Simulation summary

* Mn2Pt5Zn, (100) film, about 8 Å thick ({110} on the underlying cubic axes): DFT (PBEsol) unit-cell parameter a 3.910 Å, unit-cell edge length b 10.82 Å, avg. NN distance rNN 2.579 Å, thickness excluding van der Waals radii 7.447 Å
* Sr2Ru2O7 (I41/amd), Cl substituting for O (next to 4 Sr), 1 in 28: DFT (PBEsol) (remark: doubtful) unit-cell parameter a 7.377 Å, c lattice constant 10.42 Å, mean dopant-site bond length (CN = 4) 2.605 Å, atomic volume change ΔΩ/Ω0 2.251 %
* CaNi3Si2 (P6/mmm, no. 191): DFT (r2SCAN) unit-cell parameter a 5.169 Å, c lattice constant 3.575 Å
* BaRh2Sb (R-3m, no. 166), Ge atom occupying a Sb lattice site, sublattice concentration 1/8: DFT (r2SCAN) unit-cell parameter a 4.490 Å, c lattice constant 16.83 Å, mean dopant-site bond length (CN = 6) 2.564 Å, atomic volume change ΔΩ/Ω0 -1.003 %
* BeZnI4 (I222, no. 23), In atom occupying a Zn lattice site, sublattice concentration 1/8: HSE06+D3 unit-cell parameter a 6.292 Å, unit-cell edge length b 6.528 Å, c lattice constant 11.62 Å, mean dopant-site bond length (CN = 4) 2.938 Å, atomic volume change ΔΩ/Ω0 1.371 %
* Ti4TaAl5 (P4/mmm, no. 123), In atom occupying an Al lattice site (site 2 of 3), sublattice concentration 1/20: DFT (r2SCAN) unit-cell parameter a 2.821 Å, c lattice constant 20.46 Å, mean dopant-site bond length (CN = 12) 2.900 Å, atomic volume change ΔΩ/Ω0 0.921 %
* tetragonal YLF: DFT (PBEsol) unit-cell parameter a 5.157 Å, c lattice constant 10.66 Å, calculated density 4.025 g/cm3, avg. NN distance rNN 1.951 Å, mean bond length at the Y site for 8-fold coordination 2.262 Å; vs experiment: a = 5.175, c = 10.74 Å (scheelite type), density 3.98 g/cm³ (single crystal, 300 K)
* Rb2AgVSe4 (Fddd, no. 70), W atom occupying a vanadium lattice site, sublattice concentration 1/4: DFT (r2SCAN) unit-cell parameter a 6.059 Å, unit-cell edge length b 13.92 Å, c lattice constant 24.17 Å, mean dopant-site bond length (CN = 4) 2.349 Å, atomic volume change ΔΩ/Ω0 1.185 %
* MgYIn (P31m, no. 157), Cd atom occupying a Mg lattice site, sublattice concentration 1/9: DFT (PBEsol) unit-cell parameter a 7.438 Å, c lattice constant 4.611 Å, mean dopant-site bond length (CN = 12) 3.246 Å, atomic volume change ΔΩ/Ω0 -0.400 %
* chalcopyrite copper gallium diselenide, Ni atom occupying a Ga lattice site, sublattice concentration 1/10: DFT (r2SCAN) unit-cell parameter a 5.589 Å, c lattice constant 11.09 Å, mean dopant-site bond length (CN = 4) 2.358 Å, atomic volume change ΔΩ/Ω0 -0.758 %
* HfNbN2 (Pbcm, no. 57): DFT (r2SCAN) unit-cell parameter a 6.114 Å, unit-cell edge length b 5.289 Å, c lattice constant 5.509 Å
* La6In2NO (Fm-3m): DFT (r2SCAN) unit-cell parameter a 10.22 Å
* Ru3Ge7 (Im-3m, no. 229): DFT (r2SCAN) unit-cell parameter a 8.677 Å
* PdCu2Al3 (P4/mmm, no. 123): DFT (r2SCAN) unit-cell parameter a 3.021 Å, c lattice constant 8.780 Å, calculated density 6.518 g/cm3, avg. NN distance rNN 2.578 Å, mean bond length at the Pd site for 14-fold coordination 2.788 Å
* Pd2Si (palladium silicide) (Fm-3m, no. 225), Bi atom occupying a Si lattice site, sublattice concentration 1/8: DFT (r2SCAN) unit-cell parameter a 5.784 Å, mean dopant-site bond length (CN = 8) 2.713 Å, atomic volume change ΔΩ/Ω0 4.943 %
* PtAl4Si (P4/mmm), Cu substituting for Si, 1 in 4: DFT (r2SCAN) unit-cell parameter a 4.185 Å, c lattice constant 5.875 Å, mean dopant-site bond length (CN = 8) 2.499 Å, atomic volume change ΔΩ/Ω0 -1.355 %
* NiAg2Zn5 (I4/mmm, no. 139): DFT (r2SCAN) unit-cell parameter a 4.021 Å, c lattice constant 13.93 Å
* CsCeCuS3 (Cmcm, no. 63): hybrid DFT (HSE06) unit-cell parameter a 4.045 Å, unit-cell edge length b 15.39 Å, c lattice constant 10.37 Å; vs experiment: a = 4.024, b = 15.154, c = 10.353 Å (single crystal, 173 K, single-crystal X-ray diffraction, on the paper's own axes)
* Ag2ZnSiS2Se2 (P1, no. 1): hybrid DFT (HSE06) unit-cell parameter a 5.427 Å, unit-cell edge length b 5.434 Å, c lattice constant 7.218 Å, calculated density 4.879 g/cm3, avg. NN distance rNN 2.309 Å, mean bond length at the Zn site for 4-fold coordination 2.443 Å
* ordered K0.4Li0.6Br (C2/m, no. 12): hybrid DFT (HSE06) unit-cell parameter a 14.54 Å, unit-cell edge length b 4.233 Å, c lattice constant 10.16 Å, calculated density 2.980 g/cm3, avg. NN distance rNN 2.706 Å, ∠(a, c) of the conventional cell 117.3 °
* VSe (vanadium monoselenide) (P63/mmc, no. 194), Rh atom occupying a vanadium lattice site, sublattice concentration 1/18: DFT (r2SCAN) (remark: not the ground state) unit-cell parameter a 3.797 Å, c lattice constant 6.124 Å, mean dopant-site bond length (CN = 8) 2.760 Å, atomic volume change ΔΩ/Ω0 -0.898 %
* Sn3Cl8 (P21/c, no. 14): r²SCAN+rVV10 unit-cell parameter a 7.007 Å, unit-cell edge length b 6.499 Å, c lattice constant 14.02 Å, calculated density 3.577 g/cm3, avg. NN distance rNN 2.499 Å, ∠(a, c) of the conventional cell 111.5 °
* InGa2Al5P8 (Pm, no. 6), B atom occupying an Al lattice site (site 3 of 5), sublattice concentration 1/10: DFT (r2SCAN) unit-cell parameter a 6.341 Å, unit-cell edge length b 3.851 Å, c lattice constant 13.38 Å, mean dopant-site bond length (CN = 4) 2.081 Å, atomic volume change ΔΩ/Ω0 -3.093 %
* As2OS2 (C2/m, no. 12): HSE06+D3 unit-cell parameter a 10.59 Å, unit-cell edge length b 3.841 Å, c lattice constant 9.655 Å, calculated density 3.983 g/cm3, avg. NN distance rNN 2.073 Å, ∠(a, c) of the conventional cell 102.3 °
* Li2CeN2 (P-3m1, no. 164), O atom occupying a N lattice site, sublattice concentration 1/12: DFT (PBEsol) unit-cell parameter a 3.554 Å, c lattice constant 5.416 Å, mean dopant-site bond length (CN = 7) 2.290 Å, atomic volume change ΔΩ/Ω0 0.117 %
* BaAgAl3 (I4mm, no. 107): DFT (r2SCAN) unit-cell parameter a 4.486 Å, c lattice constant 11.68 Å
* La5Co2Te (Fmmm): DFT (PBEsol) unit-cell parameter a 11.12 Å, unit-cell edge length b 11.16 Å, c lattice constant 13.52 Å
* In8SeS7 (Pm), Cl substituting for S (site 4 of 7), 1 in 14: DFT (r2SCAN) unit-cell parameter a 4.489 Å, unit-cell edge length b 4.002 Å, c lattice constant 22.00 Å, mean dopant-site bond length (CN = 3) 2.802 Å, atomic volume change ΔΩ/Ω0 -2.031 %
* InGa7Te3Se5 (P3m1, no. 156), Al atom occupying a Ga lattice site (site 3 of 7), sublattice concentration 1/21: r²SCAN+D3(BJ) unit-cell parameter a 3.910 Å, c lattice constant 33.11 Å, mean dopant-site bond length (CN = 4) 2.573 Å, atomic volume change ΔΩ/Ω0 0.070 %
* CaS2O6, Na atom occupying a Ca lattice site in a sheet, sublattice concentration 1/4: DFT (r2SCAN) unit-cell parameter a 5.647 Å, thickness excluding van der Waals radii 2.946 Å, mean dopant-site bond length (CN = 6) 2.422 Å, per-atom area change ΔA/A0 -0.279 %
* CuPS (Pnma): DFT (r2SCAN) unit-cell parameter a 11.08 Å, unit-cell edge length b 3.548 Å, c lattice constant 5.281 Å
* As2Se3 (arsenic triselenide) (C2/m, no. 12): r²SCAN+rVV10 unit-cell parameter a 13.68 Å, unit-cell edge length b 3.733 Å, c lattice constant 9.498 Å; vs experiment: a = 13.37, b = 3.73, c = 9.31 Å (powder, diffraction, on the paper's own axes)